First-principles data

Q: What does HSE06 give for the (001) facet of Fe₂Pd₆Au (space group Fmmm) (slab thickness = 11.7 Å) (remark: doubtful: the cells may be in different spin or electronic states, so their differences needn't come from the stated change)?
A: The work function φ is 4.62 eV.

Task: estimate the vdW-DF-cx result for a (100) film of AuCu2Zn (about 8 Å thick, with Hg for the outermost Au).
Answer: work function φ 3.82 eV

Task: estimate the PBEsol result for a (010) film of TaRu (about 10 Å thick, with Ni for the outermost Ru).
Answer: work function φ 5.03 eV

Q: What does r2SCAN give for the (101̄0) facet of Ti₆InSb₂ (space group P6̄2m) (slab thickness = 6.3 Å)?
A: The work function φ is 4.08 eV.

Task: estimate the LDA result for the (100) facet of Ti₂Co₂Al (space group P4/mbm) (slab thickness = 13.5 Å).
Answer: work function φ 3.97 eV

Q: What does LDA give for the (112̄0) facet of PdGaO₂ (space group R3̄m) (slab thickness = 8.8 Å)?
A: The work function φ is 5.05 eV.

Q: What does optPBE-vdW give for the (100) facet of Nb₈Mn (space group I4/mmm) (slab thickness = 9.7 Å)?
A: The work function φ is 3.93 eV.

Task: estimate the PBEsol result for the (110) facet of ScIrCoGa (space group F4̄3m) (slab thickness = 8.6 Å).
Answer: work function φ 4.25 eV

Task: estimate the HSE06 result for the (100) surface of SrRhCoAs2 (space group I-4m2) (7.8 Å film).
Answer: work function φ 4.10 eV

Task: estimate the LDA result for a (010)-oriented film of PtNi₂ (≈11 Å thick, Ni → Co substitution at the outermost Ni sites).
Answer: work function φ 5.42 eV

Task: estimate the PBEsol result for the (112̄0) facet of diyttrium carbide (Y₂C) (space group P3̄m1) (slab thickness = 8.9 Å).
Answer: work function φ 2.90 eV
Experiment gives Y2C (R-3m) a work function of 2.9 eV (polycrystal, photoelectron spectroscopy).

Q: What does r2SCAN+SOC give for the (001) facet of NbGe (space group P2₁3) (slab thickness = 12.7 Å)?
A: The work function φ is 4.10 eV.

Task: estimate the HSEsol result for a (0001)-oriented film of NbAu₄ (roughly 12 Å in thickness, corresponding to a {111} face of the cubic parent).
Answer: work function φ 4.96 eV

Q: What does HISS give for the (001) facet of MgScPt (space group Pnma) (slab thickness = 16.5 Å)?
A: The work function φ is 3.31 eV.

Q: What does HSE06 give for the (101̄0) facet of ScNiAl (space group P6̄2m) (slab thickness = 11.8 Å)?
A: The work function φ is 3.49 eV.

Q: What does r2SCAN+D4 give for the (010) facet of Sr₅AgO₆ (space group C2/m) (slab thickness = 5.3 Å)?
A: The work function φ is 1.97 eV.